r2SCAN predicts that cubic La3Sn (Pm-3m) has a cell volume per atom of 32.1 Å³ per atom. Experiment gives La3Sn (Pm-3m) a volume of 33.65 Å³/atom (diffraction).